DFT results

crystal, symmetry, method, result, observed
orthorhombic tin dioxide, Cmmm, HSE06, atomic volume 12.2 Å3/atom, SnO2 (P42/mnm): volume 11.92 Å³/atom (diffraction)
orthorhombic NiMn3O5, Cmcm, r2SCAN+U, enthalpy of formation -1.77 eV/atom, -